First-principles data

## Sc4BiSe3 (Pmmm)
DFT-PBEsol results
E_form: -1.40 eV atom⁻¹

## Ta2MnIn (P4/mmm)
vdW-DF2 results
E_form: 0.11 eV atom⁻¹

## ordered Hg0.25Zn0.75S (P3m1, no. 156), +1% (0001) biaxial strain
Stillinger-Weber (force field) results
atomic volume: 21.3 Å³/atom

## CCl4 (Cmc21, no. 36)
HSE06+D3 results
computed Eg: 6.25 eV

## Y3Ni3Cd2N2 (R-3m, no. 166)
DFT-HSE06 results
remark: doubtful: it includes the strain energy of another functional's geometry
E_form: -0.41 eV atom⁻¹

## Cu2AlGaTe4 (Pc)
DFT-r2SCAN results
computed Eg: 0.88 eV
experimental value: Cu2AlGaTe4 (alloy, I-42d): band gap = 1.45 eV (nanostructure)

## SrYCuS2Se (Cmcm, no. 63)
DFT-PBEsol results
me*: 0.77 m₀

## Sn3P2Se6 (P-3, no. 147)
PET-MAD-S 1.6 (machine-learned potential) results
atomic volume: 27.6 Å³/atom

## NaCN (Cc, no. 9), at 0.5 GPa
DFT (LDA) results
hole effective mass mh* harmonically averaged over directions: 2.646 m₀

## Rb2NaFeBr6 (Immm), spins parallel
B3LYP results
net spin moment: 0.50 μB per atom

## ZrMo2O8 (C2/m, no. 12), +1.6% axial strain along [001] at fixed cross-section
DFT-r2SCAN results
computed Eg: 3.32 eV

## AgPtCuAl5 (P4mm, no. 99)
DFT (LDA) results
remark: doubtful: it includes the strain energy of another functional's geometry
E_form: -0.29 eV atom⁻¹

## Gd2TaNbO8 (P2, no. 3)
DFT-PBEsol results
E_form: -3.30 eV atom⁻¹

## PbZn6S7 (R3m, no. 160)
DFT-HSE06 results
remark: doubtful: it includes the strain energy of another functional's geometry
E_form: -0.82 eV atom⁻¹

## Cs2CaZn2Te4 (C2/m, no. 12)
DFT-r2SCAN results
remark: doubtful
hole effective mass mh* harmonically averaged over directions: 0.545 m₀

## IrIn2 (Fddd, no. 70), -3% (001) biaxial strain
DFT-HSE06 results
atomic volume: 19.1 Å³/atom

## Mg3Pt2In2 (R-3m), on the lattice of Mg3Ni2In2
MACE-MPA-0 (machine-learned potential) results
arithmetic mean of the Voigt and Reuss shear moduli: 26.71 GPa
polycrystalline Young's modulus (Hill): 73.98 GPa
single-crystal elastic constant C11: 194.4 GPa
single-crystal elastic constant C12: 155.7 GPa
single-crystal elastic constant C13: 46.29 GPa
single-crystal elastic constant C33: 139.9 GPa

## InGa4AlP6 (Pmm2, no. 25)
DFT-HSE06 results
E_form: -0.50 eV atom⁻¹

## NaCrSe2 (P-3m1, no. 164), at 4.5 GPa
DFT-HSE06 results
atomic volume: 19.4 Å³/atom
experimental value: NaCrSe2 (R-3m) at ambient pressure: volume = 20.34 Å³/atom (4 K, diffraction)

## C13H12Cl2N2OZn (P-1, no. 2), at 2 GPa
r2SCAN+rVV10 results
computed min. direct gap: 2.344 eV

## ScCo (Cmcm), on the lattice of YCo
MVS results
net spin moment: 0.32 μB per atom

## TiCo7 (P-6m2, no. 187), +1.5% biaxial (0001) strain at constant perpendicular cell length
v2-sregTM results
remark: doubtful
computed Eg: 0.00 eV

## Cd2ZnSSe2 (Cmc21, no. 36)
DFT-PBEsol results
computed Eg: 0.90 eV

## Cu2SiSe3 (P21/c, no. 14), +1.5% biaxial (001) strain at constant perpendicular cell length
DFT-HSE06 results
computed min. direct gap: 2.040 eV

## La2CdZnP2O2 (P-4m2, no. 115)
BEEF-vdW results
atomic volume: 19.5 Å³/atom

## InSbTe2 (C2/m)
DFT-r2SCAN results
E_form: -0.20 eV atom⁻¹

## SnSiFe6Ge4 (P6/mmm, no. 191)
DFT-r2SCAN results
spin polarization near EF: -13.26 %
largest local spin magnetic moment μ_spin: 2.174 Bohr magnetons

## InGa3BBi5 (R3m, no. 160)
vdW-DF-cx results
remark: doubtful: it includes the strain energy of another functional's geometry
E_form: 0.29 eV atom⁻¹

## C8H7ClO2Ru (P-1, no. 2), at 4 GPa
HSE06+D3 results
atomic volume: 9.6 Å³/atom

## TaNbN (P4/nmm, no. 129)
PET-OMat-S (machine-learned potential) results
arithmetic mean of the Voigt and Reuss shear moduli: 81.42 GPa
polycrystalline Young's modulus (Hill): 220.2 GPa
single-crystal elastic constant C11: 372.3 GPa
single-crystal elastic constant C12: 196.8 GPa
single-crystal elastic constant C13: 201.9 GPa
single-crystal elastic constant C33: 299.3 GPa

## Ag2ZnBr2I2 (P1, no. 1)
DFT-r2SCAN results
Debye temperature ΘD from the average sound velocity: 111.6 K

## YLuLa2O6 (P-3m1)
DFT-r2SCAN results
me*: 0.52 m₀